Computed values

r2SCAN+rVV10 shifted to the HSE06 gap predicts that RbLuHgS3 (space group Cmcm) has a n_∞ of 2.29, an electronic part of the relative permittivity (ε_el) of 5.26, a RI at 589 nm of 2.41, a long-wavelength refractive-index anisotropy of 0.231, a birefringence Δn at 589 nm of 0.283 and a V_d of 13.
When SnSe0.75S0.25 (alloy, Pnma) is measured, the band gap is 0.99 eV (77 K). DFT-HSE06 gives ordered SnSe0.75S0.25 (space group #13) a calculated energy band gap of 0.00 eV.
r2SCAN+rVV10 gives ScYBrCl2 (space group #12) a Bader partial charge averaged over Y sites of 1.62 e, a Bader partial charge averaged over Sc sites of 0.69 e, a Bader partial charge averaged over Br sites of -0.75 e and a Bader partial charge averaged over Cl sites of -0.78 e.
DFT-r2SCAN gives Nb2CaO6 (space group #12) a bulk/shear modulus ratio of 1.98, a longitudinal wave speed c_L of 6.31 km/s, a transverse acoustic velocity of 3.46 km/s, a Debye velocity of 3.86 km/s, a Debye temperature of 480 K and a minimum lattice contribution to the thermal conductivity of 1.3 W/(m K).
DFT-r2SCAN predicts that Al2GaCuLa (space group #44) (remark: metallic, and in good metals electrons carry most of the heat) has a Wiedemann–Franz estimate of κ_e at T = 300 K of 43 W/(m K), a bulk/shear modulus ratio of 1.56, a longitudinal wave speed c_L of 5.32 km/s, a transverse acoustic velocity of 3.13 km/s, a Debye velocity of 3.47 km/s, a Debye temperature of 384 K and a minimum lattice contribution to the thermal conductivity of 0.89 W/(m K).
r2SCAN+rVV10 predicts that LaSb3S6 (space group P21/m) has an electron effective mass of 0.53 m_0.
r2SCAN+U+rVV10 shifted to the HSE06 gap predicts that MnCuNa2Br6 (space group #1) has a calculated optical absorption onset relative to E_g of 0.05 eV, a direct-transition absorption onset at α = 10 × 10⁴ cm⁻¹ of 2.74 eV, a direct absorption coefficient at 589 nm of 8.9 per μm and a maximum theoretical PV efficiency for a 0.5-micrometer-thick absorber (direct absorption only) of 25.1 %.
DFT-r2SCAN predicts that Pd9Sc2La (space group #123) has an unscreened Drude plasma energy of 3.96 eV, a smallest principal value of unscreened ħω_p of 3.53 eV, a lowest plasmon frequency of 9.65 eV, a solar absorptance of an opaque sample of 49 %, a daylight transmittance of a 10 nm film of 13 % and a width of the photon-energy range with hyperbolic dispersion of 0.00 eV.
DFT-r2SCAN predicts that RuPuB4 (space group #65) has a 6d-projected electron count per Pu site in the occupied bands of 2.4, an occupied Pu 6d band center relative to the Fermi level of -4.67 eV, a 5f-projected electron count per Pu site in the occupied bands of 5.2, an occupied Pu 5f band center relative to the Fermi level of -1.11 eV, a 4d-projected electron count per Ru site in the occupied bands of 6.9 and an occupied Ru 4d band center relative to the Fermi level of -3.28 eV.
DFT-r2SCAN gives La5PdGa2 (space group Pbam) a calculated energy band gap of 0.00 eV.
When Sm (R-3m) is measured, the bulk modulus is 38 GPa (293 K, adiabatic). DFT-r2SCAN predicts that hcp Sm (space group #194) (remark: 4f moments left out) has a d ln μ/d ln V of the magnetic moment μ of 1.46 and a bulk modulus of 34.8 GPa.
DFT-r2SCAN gives Ga2Ca2Si (space group #12) a Ca 3d contribution to N(E_F) in states per eV per Ca atom of 0.22, a Ga 4s contribution to N(E_F) in states per eV per Ga atom of 0.012, a Ga 4p contribution to N(E_F) in states per eV per Ga atom of 0.23 and a Si 3p contribution to N(E_F) in states per eV per Si atom of 0.14.
DFT-r2SCAN predicts that Er2PbS4 (space group #62) has an average Bader volume of Pb of 24.0 Å3, an average Bader volume of Er of 14.8 Å3 and an average Bader volume of S of 28.8 Å3.
r2SCAN+U gives NiPtF6 (space group P-31c) a Ni magnetic moment of 1.74 μB.
DFT-r2SCAN predicts that Pt4Ag (space group I4/mmm) has a Pt 5d contribution to N(E_F) in states per eV per Pt atom of 1.28 and an Ag 4d contribution to N(E_F) in states per eV per Ag atom of 0.13.
DFT-r2SCAN predicts that GaFe2 (space group #62) has a Fe 3d contribution to N(E_F) in states per eV per Fe atom of 0.43, a Ga 4s contribution to N(E_F) in states per eV per Ga atom of 0.035 and a Ga 4p contribution to N(E_F) in states per eV per Ga atom of 0.23.
DFT-r2SCAN gives Mn2WB (space group #63) (remark: metallic, and in good metals electrons carry most of the heat) a bulk/shear modulus ratio of 1.51, a longitudinal wave speed c_L of 6.38 km/s, a transverse acoustic velocity of 3.78 km/s, a Debye velocity of 4.19 km/s, a Debye temperature of 564 K and a minimum lattice contribution to the thermal conductivity of 1.6 W/(m K).
DFT-r2SCAN predicts that Ti3Ga2Sn (space group Cmmm) has an elastic constant C11 of 159 GPa, an elastic constant C12 of 91.2 GPa, an elastic constant C13 of 75.8 GPa, an elastic constant C22 of 170 GPa, an elastic constant C23 of 75.5 GPa and an elastic constant C33 of 189 GPa.
r2SCAN+U predicts that Cs2NaVF6 (space group C2/m) has a V_zz(Na) of 0.058 ×10²¹ V/m², a (V_xx − V_yy)/V_zz at the Na site of 0.57, a magnitude of e²qQ/h at the Na site of 0.146 MHz and a maximum sodium nuclear quadrupole resonance (NQR) frequency of 0.077 MHz.
DFT-r2SCAN predicts that ScTiRuRh (space group P4mm) has a reflectance at a wavelength of 450 nm of 50 %, a reflectance at a wavelength of 550 nm of 49 %, a reflectance at a wavelength of 633 nm of 50 % and a reflectance at a wavelength of 650 nm of 50 %.
DFT-r2SCAN predicts that Gd2O6Se (space group #121) has a net magnetization of 0.00 Bohr magnetons per atom.
r2SCAN+rVV10 predicts that HfK2Cl8 (space group #12) has an electron effective mass of 2.90 m_0.
DFT-r2SCAN gives Pd2Ni3Fe3 (space group #47) a ρλ along the worst axis of 11.8 ×10⁻¹⁶ Ω m² and a spin polarisation of the current of 70 %.
DFT-r2SCAN predicts that InRuTh (space group #12) has an electronic density of states N(E_F) with SO coupling of 0.40 per eV per atom.